DFT results

## monoclinic In2GeSiO7 (Cm, #8)
DFT-PBEsol results
volume: 12.5 A^3/atom

## Cu2Sb-type MnAlGe (P4/nmm, #129), -3% uniaxial deformation along [001]
PET-OMat-S (machine-learned potential) results
volume: 14.6 A^3/atom
experiment: unstrained MnAlGe (P4/nmm): volume = 15.15 Å³/atom (diffraction)

## HfTiVN3 (P3m1)
PET-OMAD-S (machine-learned potential) results
bulk modulus: 260 GPa

## orthorhombic FeCoNi2 (Pmm2, #25)
vdW-DF results
net magnetization: 1.42 μB/atom